DFT results

formula; symmetry; case; theory; remark; result; measured
CdF2; -; sheet; PBE+D3(BJ); -; "lattice parameter a 3.542 Å; nearest-neighbor distance averaged over all atoms 2.281 Å; z_max − z_min of the atomic positions 2.021 Å"; -
Ge6PbSi4Sn; Pmm2; superlattice, 1/1 stacking; DFT (PBEsol); -; mean density of states in a window of roughly ±0.4 eV centred on E_F 0.071 states/eV per atom; -
AuMg2Ni; P4/mmm; -; DFT (PBE); -; formation energy from the elements -0.37 eV/atom; -
AlGaNP; Pm; superlattice, 3/3 stacking; DFT (PBE); -; formation energy from the elements -0.41 eV/atom; -
ZrTaSi2; Pmn21; -; vdW-DF-cx; -; formation energy from the elements -0.71 eV/atom; -
AlFe2; Fd-3m; -; DFT (PBEsol); -; computed band gap 0.00 eV; -
2H-WSe2; P63/mmc; -; HSE06@PBE; -; computed band gap 1.26 eV; band gap 1.35 eV (295 K, optical absorption and photoresponse)
AgCMn6NZn; P4/mmm; superlattice, 2/2 stacking; PET-OMat-S (machine-learned potential); -; formation energy from the elements -0.11 eV/atom; -
Co2Hf; Fd-3m; -; vdW-DF2; -; mean density of states in a window of roughly ±0.4 eV centred on E_F 1.464 states/eV per atom; -
Se4SnZr; C2/m; -; DFT-LDA; -; formation energy from the elements -0.82 eV/atom; -
Cr2S2Se; -; two-dimensional crystal, parallel bilayer, S-on-Cr stacking; PBE+D3(BJ); -; "lattice parameter a 3.409 Å; nearest-neighbor distance averaged over all atoms 2.247 Å; z_max − z_min of the atomic positions 16.35 Å; centre-to-centre interlayer spacing 9.651 Å"; -
indium(II) telluride (InTe); -; two-dimensional crystal, bilayer, 180° twist, Te on top of In; PBE+D3; -; IP 5.05 eV; -
AlGaIn4Sb6; P3m1; superlattice, 1/1 stacking; DFT (PBE); -; "D_calc 5.181 g/cm^3; nearest-neighbor distance averaged over all atoms 2.782 Å; lattice parameter a 4.598 Å; unit-cell parameter c 22.52 Å; average distance between Ga and its 4 nearest neighbours 2.755 Å; average distance between Al and its 4 nearest neighbours 2.754 Å"; -
AlAg; P4/nmm; -; PET-OMAD-S (machine-learned potential); -; volume 16.3 Å3/atom; AlAg (R-3m): volume 17.18 Å³/atom (diffraction)
ordered ZnSe0.5S0.5; P3m1; superlattice, 2/2 stacking; Stillinger-Weber (force field); -; volume 21.3 Å3/atom; -
ordered PtGe0.5Si0.5; Pmc21; -; revPBE; -; mean density of states in a window of roughly ±0.4 eV centred on E_F 0.252 states/eV per atom; -
MnCo3; Pmm2; -; DFT (PBE); doubtful; volume 10.7 Å3/atom; -
lanthanum yttriate (LaYO3); P3m1; superlattice, 3/3 stacking; PET-MAD-S 1.6 (machine-learned potential); -; volume 14.9 Å3/atom; -
Al2LaO6Sc; P4/mmm; superlattice, 2/2 stacking; SevenNet-l3i5 (machine-learned potential); -; formation energy from the elements -3.07 eV/atom; -
nickelous bromide (NiBr2); -; two-dimensional crystal; HSE06 hybrid DFT; -; IP 7.19 eV; -
lanthanum gallium oxide (LaGaO3); Pm-3m; -; SevenNet-l3i5 (machine-learned potential); -; volume 12.0 Å3/atom; LaGaO3 (Pnma): volume 11.78 Å³/atom (diffraction)
SeTeW; -; two-dimensional crystal; HSE03; doubtful; electron affinity 3.20 eV; -
ordered TaWGe0.5Si3.5; Pm; superlattice, 2/2 stacking; r2SCAN meta-GGA; -; "average distance between W and its 10 nearest neighbours 2.656 Å; average distance between Ta and its 10 nearest neighbours 2.668 Å"; -
silicon(IV) selenide (SiSe2); Ibam; -; optB88-vdW; -; computed band gap 1.43 eV; SiSe2 (phase not stated): band gap 2.4 eV
SrTl2; P63/mmc; -; PW91+U; -; mean density of states in a window of roughly ±0.4 eV centred on E_F 0.293 states/eV per atom; -
CoHfPZr; P-1; superlattice, 2/2 stacking; MACE-MPA-0 (machine-learned potential); -; volume 16.3 Å3/atom; -
alpha-NiS; P63/mmc; -; r2SCAN+rVV10; doubtful: it includes the strain energy of another functional's geometry; formation energy from the elements -0.43 eV/atom; formation enthalpy -92.8 kJ/mol (NiAs type, 298 K)
3R-MoSSe; R3m; -; PET-OMat-S+D3(BJ) (machine-learned potential); -; bulk modulus K 60 GPa; -
RbCuS2; Cmcm; -; PET-OMAD-S (machine-learned potential); -; bulk modulus K 18 GPa; -
As2Nb2P2TaV; Pmn21; superlattice, 2/2 stacking; DFT (PBEsol); -; "D_calc 8.321 g/cm^3; nearest-neighbor distance averaged over all atoms 2.472 Å; lattice parameter a 3.366 Å; unit-cell edge length b 6.617 Å; unit-cell parameter c 11.28 Å; average distance between Ta and its 6 nearest neighbours 2.556 Å"; -
FeCoPtNi; P4/mmm; -; DFT (PBE); -; formation energy from the elements -0.11 eV/atom; -
NiSiTi; F-43m; -; DFT (PBEsol); -; volume 14.0 Å3/atom; NiSiTi (Pnma): volume 13.19 Å³/atom (diffraction)